First-principles data

wurtzite CdS [P63mc], on the r2SCAN+rVV10 structure | r2SCAN+rVV10 with independent particles and G0W0's gap, at long wavelengths | refractive index: 2.25 | linear birefringence: 0.00649; vs observed: refractive index 2.506 (wurtzite, at 589 nm, 293 K), size of the birefringence 0.023 (cadmium yellow pigment)
rock-salt RbCl | DFT (PBE) (remark: of the electrons alone, at long wavelengths) | refractive index: 1.51 | linear birefringence: 0.000; vs observed: refractive index 1.493 (β, at 589 nm)
thortveitite-type Mn2P2O7 [C2/m] | PBE+U (remark: of the electrons alone, at long wavelengths) | refractive index: 1.76 | linear birefringence: 0.0329; vs observed: refractive index 1.695 (at 589 nm)
rock-salt KBr [Fm-3m] | revPBE (remark: of the electrons alone, at long wavelengths) | refractive index: 1.54 | linear birefringence: 0.000; vs observed: refractive index 1.56 (at 587.6 nm, 295 K)